DFT results

With DFT (PBEsol), we obtain for Na2Cu2CaBi2 [R-3m] a volume of 24 Å³/atom.
Calculations on CaH6IrNa [I-4m2] with hybrid DFT (HSE06) yield a volume of 10 Å³/atom.
With DFT (PBEsol), we obtain for In2Ga2Al3Sb7 [R3m] a volume of 31 Å³/atom.
Calculations on As6Cu4N12O [I-43m] (P = 9 GPa) with DFT (r2SCAN) yield a volume of 12 Å³/atom.
With DFT (PBEsol), we obtain for TaCuAgAl [F-43m] a volume of 15 Å³/atom.
With DFT (LDA), we obtain for CSe2 [Cmce] (remark: doubtful: it relaxed to a cell whose proportions differ from the given one's by over 8%) a volume of 25 Å³/atom.
Calculations on Cl2FSn [I4/mmm] with DFT (PBEsol) yield a volume of 29 Å³/atom.
Calculations on BaSrCl4 [P4/mmm] with DFT (r2SCAN) yield a volume of 31 Å³/atom.
With SevenNet-0 (machine-learned potential), we obtain for Fe5Ni4Si3 [Imm2] a volume of 11 Å³/atom.
With rev-vdW-DF2, we obtain for P2Se5 [C2/m] a volume of 23 Å³/atom. Measurements on P2Se5 (P21/c) find a volume of 26.97 Å³/atom (295 K, diffraction).
Calculations on C3Lu2Mo2 [C2/m] with DFT (r2SCAN) yield a volume of 14 Å³/atom.
Calculations on CMo3 [Pnma] with hybrid DFT (HSE06) yield a volume of 13 Å³/atom.